Simulation summary

PBEsol predicts that CaF2-type PtGa2 (-1% uniaxial strain parallel to [001]) has an intrinsic resistivity at 300 K of 11 μΩ·cm. When unstrained PtGa2 (Fm-3m) is measured, the resistivity is 19.05 μΩ cm (single crystal, 293 K, four-probe).
DD-PBE0 gives tetragonal Cs2 H4 Pt1 (I4/mmm) a calculated band gap of 4.9 eV.
r²SCAN predicts that monoclinic Ge2 In1 O7 Y1 (C2) ((001)-plane biaxial strain: +2%) (remark: without LO-TO splitting) has a highest phonon wavenumber at q = 0 (without LO–TO splitting) of 896 cm-1.
MACE-MPA-0 (machine-learned potential) gives Zr4NiSi (I422) (remark: without LO-TO splitting) a highest phonon wavenumber at q = 0 (without LO–TO splitting) of 212 cm-1.
PBEsol predicts that tetragonal Au1 Br1 Rb2 (P4/mmm) has a minimum optical phonon frequency ω_min at the Γ point (imaginary modes negative) of 46.11 cm-1, an average high-frequency dielectric constant of 4.237, a n∞ (orientational average) of 2.058 and an optical anisotropy Δn (ne − no) of -0.137.
HSE06+D3(BJ) gives BiTeS2 (C2) an effective mass of electrons of 0.28 m0.
r²SCAN gives cubic As1 Cu3 S4 (P-43m) ((111)-plane biaxial strain: +3%) an a-axis lattice constant of 5.326 Å, a mass density of 4.335 g/cm³, an average nearest-neighbor distance ⟨dNN⟩ of 2.277 Å, a minimum first-shell coordination distance d_min of S of 2.277 Å, a maximum distance from S to its first-shell neighbors of 2.359 Å and an εzz (z normal to the (111) plane) of -2.237 %. Experiment gives unstrained As1 Cu3 S4 (phase not stated) a density of 4.44 g/cm³.
PET-OMAD-S (machine-learned potential) predicts that tetragonal Hg1 Pb4 Se4 Te1 (I4/m) (remark: without LO-TO splitting) has a highest phonon wavenumber at q = 0 (without LO–TO splitting) of 121 cm-1.
SCAN predicts that Ba3GeSn2O9 (P-3m1) (on the lattice of Ba3PbSn2O9) has an electronic DOS in a window of about ±0.4 eV centered on the Fermi energy of 0.294 states/eV per atom.
mBEEF predicts that triclinic Al2 Ba1 Cd3 Si2 Sr1 Zn1 (P1) (remark: doubtful: it includes the strain energy of another functional's geometry) has an E_mix (ref. Sr2ZnCd3Al2Si2 and Ba2ZnCd3Al2Si2, both C2) of 4.092 meV/atom.
MACE-MPA-0 (machine-learned potential) gives monoclinic Bi2 Mg2 O7 (C2/m) a minimum optical phonon frequency ω_min at the Γ point (imaginary modes negative) of -88.69 cm-1.
PBEsol gives rhombohedral Rh3 Sr2 Zn1 (R-3m) a bulk modulus B0 of 104 GPa.